Simulation summary

anti-B-sesquioxide-type Mg3N2 (C2/m) was studied in HSEsol, where its calculated smallest direct gap equals 2.777 eV. In the lab, Mg3N2 (Ia-3) shows a band gap of 2.8 eV. Within hybrid DFT (HSE06), ordered GaP0.8Sb0.2 (R3m) (external pressure of 1.5 GPa) is found to have a calculated band gap of 0.67 eV. intermetallic Hf2Mn3Ir (R-3m) (-3% (11-20) biaxial strain) was studied in hybrid DFT (HSE06) (remark: not the ground state; doubtful), where its energy relative to the unstrained structure equals 29.90 meV/atom and its mean biaxial stress (tension positive) equals -9.972 GPa. CdSnSiO5 (C2/c) (at 4 GPa) was studied in hybrid DFT (HSE06), where its calculated smallest direct gap equals 4.427 eV. Within DFT (PBEsol), the zirconium titanium oxide Zr5TiO3 (P31m) is found to have a K_0 of 175 GPa. CaGeP2O8 (C2/m) (on the lattice of CaSnP2O8) was studied in TPSSh, where its calculated band gap equals 4.90 eV. Within DFT (r2SCAN), the hafnium zirconium lead oxide Hf2ZrPbO8 (I-4) is found to have an average volume per atom of 11.6 Å³ per atom. AlGa2PSb2 (Imm2) was studied in PET-OMAD-S (machine-learned potential), where its isotropic shear modulus μ (Hill approximation) equals 30.88 GPa, its modulus of elasticity (Hill average) equals 78.59 GPa, its Poisson's ratio from the Hill-averaged bulk and shear moduli equals 0.273, its Vickers hardness H_V from an empirical formula equals 4.663 GPa, its v_L (polycrystal) equals 4.550 km/s and its speed of sound (shear waves, polycrystal) equals 2.544 km/s. CN2Zr3 (Immm) was studied in DFT (r2SCAN), where its enthalpy of formation equals -1.70 eV atom⁻¹. Within DFT (PBEsol), O2SeSrZr (P4mm) is found to have a C13 of 70.66 GPa, a C33 of 93.60 GPa, a C44 of 23.67 GPa, a Poisson's ratio from the Hill-averaged bulk and shear moduli of 0.323, a v_L (polycrystal) of 5.306 km/s and a speed of sound (shear waves, polycrystal) of 2.715 km/s. Within MS2, KNaS (P63/mmc) is found to have a directionally averaged hole effective mass (harmonic mean) of 0.884 m_0. Within hybrid DFT (HSE06), Al2As3B (I-4m2) (external pressure of 4 GPa) is found to have a calculated band gap of 1.48 eV. ilmenite-type magnesium metagermanate (uniaxial strain ε = -1% along [0001]) was studied in r2SCAN0, where its calculated band gap equals 7.20 eV. Measurements on unstrained MgGeO3 (Pbca) find an optical gap of 5.68 eV (polycrystal, 295 K, diffuse reflectance). Pb4S2SeTe (Cmmm) was studied in hybrid DFT (HSE06), where its enthalpy of formation equals -0.51 eV atom⁻¹. Within DFT (r2SCAN), WNbSiN (Pmm2) is found to have a λ_e-ph of 0.653 and a mean free path l_e of conduction electrons at room temperature of 5.949 nm. intermetallic NbNiCu (I4mm) was studied in DFT (r2SCAN), where its D(E) averaged from about 0.2 eV below to about 0.2 eV above E_F equals 0.454 states/eV per atom and its mean Fermi velocity ⟨v_F⟩ equals 2.210 10⁵ m/s. Within EV93, Al2Ge2O7 (C2/m) is found to have an average high-frequency dielectric constant of 3.213 and a directionally averaged long-wavelength refractive index of 1.792. Within DFT (r2SCAN), NiAs-type BiRh (P63/mmc) is found to have a lowest optical phonon frequency at Γ (imaginary shown as negative) of 97.21 cm^-1. AsGeNa (R3m) was studied in SCAN, where its directionally averaged hole effective mass (harmonic mean) equals 0.370 m_0. Within N12, the yttrium scandium aluminum germanide YSc3Al4Ge4 (Cm) is found to have a D(E) averaged from about 0.4 eV below to about 0.4 eV above E_F of 0.334 states/eV per atom and an E_mix (ref. ScAlGe and YAlGe, both Cmcm) of 12.29 meV/atom. CNTi8 (Fm-3m) was studied in BLYP, where its calculated band gap equals 0.00 eV. Mg3S3Se2Zn2 (R3m) (external pressure of 2 GPa) was studied in AM05, where its average volume per atom equals 22.0 Å³ per atom. Ge2InO7Y (C2) (+1% (001) biaxial strain) was studied in DFT (r2SCAN), where its energy relative to the unstrained structure equals 1.532 meV/atom and its mean biaxial stress (tension positive) equals 1.825 GPa. P2S (P21/m) was studied in PET-OMat-S+D3(BJ) (machine-learned potential), where its lowest optical phonon frequency at Γ (imaginary shown as negative) equals 110.7 cm^-1.